We ran LAK on TiMoN₂ in P6₃/mmc, hexagonal and found that its calculated band-gap energy is 0.00 eV.
When alpha-tungstic oxide in P4/nmm, tetragonal (under biaxial strain of +0.8% in the (001) plane) is calculated with LDA, the total energy per atom referenced to zero strain is 2.271 meV atom⁻¹ and the mean in-plane stress (negative in compression) is 3.957 GPa.
When TaNbS₂Te₂ in P3m1, trigonal is calculated with r²SCAN+rVV10 (remark: doubtful: it includes the strain energy of another functional's geometry), the heat of formation is -0.84 eV per atom.
When Au₂ZnSiS₄ in I-42m, tetragonal is calculated with PBEsol (remark: doubtful: the gap is so narrow that the bands may be inverted), the electron effective mass is 0.08 m_e.
When barium yttrium niobate in P4/mmm, tetragonal is calculated with SevenNet-l3i5 (machine-learned potential), the polycrystalline shear modulus in the Voigt-Reuss-Hill approximation is 71.67 GPa, the Young's modulus E in the Hill approximation is 181.3 GPa, the c11 is 263.8 GPa, the c12 is 74.28 GPa, the c13 is 59.26 GPa and the c33 is 244.8 GPa. In experiments on Ba2YNbO6 (Fm-3m), the Young's modulus is 217 GPa (nanoindentation).
When InAl3 in P63/mmc is calculated with PET-OMAD-S (machine-learned potential), the heat of formation is 0.15 eV per atom.
We ran optB88-vdW on hcp elemental iron (under biaxial strain of +1.5% in the (0001) plane) and found that its electronic density of states near the Fermi level (within about 0.2 eV) is 1.268 states/eV per atom, its average electron speed at the Fermi level is 3.581 10⁵ m/s, its total energy per atom referenced to zero strain is 9.951 meV atom⁻¹ and its mean in-plane stress (negative in compression) is 8.258 GPa.
When VPtS₂Se₂ in P3m1, trigonal is calculated with r²SCAN, the magnetic moment is 0.18 μB/atom.